Calculated properties

Within HISS+SOC, a substitutional germanium impurity at the sulfur site in 2H-S₂Ta (1 in every 16 substituted) is found to have a density of states within about 0.4 eV of the Fermi level of 0.382 states/eV per atom.

CdHg₂Te₅Zn₂ (R3m) was studied in DFT-PBEsol, where its elastic constant C44 equals 14.94 GPa, its Poisson's ratio (Hill average) equals 0.333, its longitudinal speed of sound in a polycrystal equals 3.142 km/s, its transverse speed of sound in a polycrystal equals 1.574 km/s and its elastic Debye temperature equals 166.1 K.

Ga₅Ni₄Ru(110) surface (P4/mmm) (6.2 Å thick film) was studied in MACE-MPA-0 (machine-learned potential), where its surface energy equals 1.09 J/m2.

Within r2SCAN+rVV10, a neutral Ni vacancy in Co7Ni2 (P-31m) (27-atom cell, Ni-rich) is found to have a formation energy of 1.78 eV.

A two-dimensional (2D) nanosheet of AsS₂ was studied in vdW-DF2, where its ionization energy equals 5.86 eV.

A substitutional aluminum impurity at the germanium site (next to 3 Ir and 6 Mg) in GeIrMg (P-62m) (1 in every 9 substituted) was studied in MS-PBEl (remark: doubtful: it includes the strain energy of another functional's geometry), where its substitution energy equals 0.30 eV.

A two-dimensional (2D) nanosheet of AgP₂S₆V was studied in rev-vdW-DF2+SOC (remark: not the ground state), where its density of states within about 0.4 eV of the Fermi level equals 0.305 states/eV per atom, its largest spin moment on one atom equals 1.285 μB and its largest orbital moment on one atom, in size equals 0.021 μB.

Within DFT-r2SCAN, Ba₂Se₄Ti(100) surface (I4/mmm) (4.9 Å thick film) is found to have an electron affinity of 3.46 eV.

Within DFT-PBEsol, a film, in (001) orientation, of Se₄Zr₃ (approximately 12 Å thick, with Te on the outermost Se sites) is found to have a mean distance to the nearest neighbour of 2.646 Å, a height between the outermost atoms of 11.49 Å and a distance from a replaced site to the nearest atom of the rest of the film of 2.735 Å.

Within DFT-HSE06, Cs₂F₆RbSc(110) surface (Fm-3m) (9.9 Å thick film) is found to have an ionization energy of 8.60 eV.

AlV₃ (P4/mmm) was studied in N12-SX, where its density of states within about 0.4 eV of the Fermi level equals 0.523 states/eV per atom.

AuCu₂GaMg₄ (C2/m) was studied in DFT-r2SCAN, where its density of states within about 0.4 eV of the Fermi level equals 0.275 states/eV per atom.

A neutral tantalum antisite on the tungsten site (site 2 of 6) in NbTaW₁₄ (Cmmm) (32-atom simulation cell) was studied in DFT-PBEsol, where its density of states within about 0.4 eV of the Fermi level equals 0.408 states/eV per atom.

Experimentally, Ca5P8 (C2/m) has a = 6.899, b = 11.883 Å (experimental cell quoted from ICSD 74854, on the paper's own axes). Within DFT-r2SCAN, Ca₅P₈ (C2/m) is found to have a lattice constant a of 6.912 Å, a lattice constant b of 11.90 Å and a lattice constant c of 7.484 Å.

Ce substituting for Ta in AlB2-type TaB2 (P6/mmm) (12.5% Ce) was studied in optB88-vdW, where its density of states within about 0.4 eV of the Fermi level equals 0.358 states/eV per atom.

Br₄HgTl₂(001) surface (C2/m) (7.7 Å thick film) was studied in AM05, where its ionization energy equals 5.59 eV.

A film, in (010) orientation, of Al₂Ru₃Ti (parent-cubic {110} orientation, thickness of about 13 Å, with replacement of the outermost aluminum by germanium) was studied in HSE03, where its theoretical band gap equals 0.00 eV.

Sr3Ca5Ni2S12 (R32) was studied in PET-OMat-S (machine-learned potential), where its formation energy equals -1.50 eV/atom.

Within DFT (LDA), L12 Rh₃Zr is found to have a density of states within about 0.4 eV of the Fermi level of 0.952 states/eV per atom.

Co₃Si(010) surface (Cmcm) (3.7 Å thick film) was studied in DFT-PBEsol, where its surface energy equals 2.83 J/m2.

Within DFT (LDA), Ir₂Sc₃Sn(110) surface (P4/mmm) (8.8 Å thick film) is found to have a density of states within about 0.2 eV of the Fermi level of 0.657 states/eV per atom.

Within PBEsol+D3(BJ), CGe₃Si₄ (Pmm2) is found to have a density of states within about 0.4 eV of the Fermi level of 0.090 states/eV per atom.

Within DFT-HSE06, a neutral indium vacancy (site 3 of 5) in As₂Ga₂In₅P₅ (Imm2) (28-atom simulation cell) is found to have a theoretical widest gap near the Fermi level of 0.662 eV and a theoretical gap between filled and empty levels of 0.000 eV.

Within DFT (LDA), NbTa₄Te₄ (I4/m) (remark: doubtful: it includes the strain energy of another functional's geometry) is found to have a formation energy of -0.21 eV/atom.